Calculated properties

crystal, space group, functional, result, experiment
B19 TiPd, Pmma, DFT-HSE06, lattice constant a 4.584 Å; lattice constant b 2.825 Å; lattice constant c 4.799 Å, "a = 4.56 Å (powder, X-ray diffraction, on the paper's own axes)"
EuAuSb, P63/mmc, HSE06+D3, lattice constant a 4.647 Å; lattice constant c 8.132 Å, a = 4.671 Å (X-ray diffraction)
YSi2, P6/mmm, vdW-DF-cx, lattice constant a 4.080 Å; lattice constant c 3.906 Å, "a = 3.83, c = 4.14 Å (diffraction)"
lutetium monosilicide, Cmcm, r2SCAN+D4, lattice constant a 4.123 Å; lattice constant b 10.203 Å; lattice constant c 3.741 Å, "a = 4.15, c = 3.75 Å (on the paper's own axes)"
CaPtO3, Cmcm, HSE06+D3, lattice constant a 3.095 Å; lattice constant b 9.809 Å; lattice constant c 7.261 Å, "a = 3.126, b = 9.92, c = 7.351 Å (on the paper's own axes)"
La3Si2, P4/mbm, r2SCANh, lattice constant a 7.967 Å; lattice constant c 4.478 Å, "a = 7.87, c = 4.5 Å"
Ni3Sn-type Sc3In, -, vdW-DF-cx, lattice constant a 6.335 Å; lattice constant c 5.154 Å, "a = 6.421, c = 5.183 Å (D0_19)"
Dy4GaSbS9, Aea2, BLYP, lattice constant a 13.777 Å; lattice constant b 14.272 Å; lattice constant c 14.605 Å, "a = 13.476, b = 13.81, c = 14.011 Å (293 K, diffraction, on the paper's own axes)"
BaZnP2O7, P-1, DFT (LDA), lattice constant a 5.233 Å; lattice constant b 7.193 Å; lattice constant c 7.455 Å; cell angle α 102.43 degrees; cell angle β 92.65 degrees; cell angle γ 94.24 degrees, -
ferberite (FeWO4), P2/c, PBE0, lattice constant a 4.752 Å; lattice constant b 5.724 Å; lattice constant c 4.966 Å; cell angle β 89.76 degrees, "a = 4.742, b = 5.716, c = 4.971 Å (single crystal, 300 K, single-crystal XRD, on the paper's own axes)"
LaIr3, R-3m, rev-vdW-DF2, lattice constant a 5.383 Å; lattice constant c 26.557 Å, "a = 5.32, c = 26.34 Å (rhombohedral PuNi3 type, hexagonal setting, diffraction)"
Ti2SnC MAX phase, P63/mmc, revPBE, lattice constant a 3.190 Å; lattice constant c 13.888 Å, "a = 3.16, c = 13.68 Å"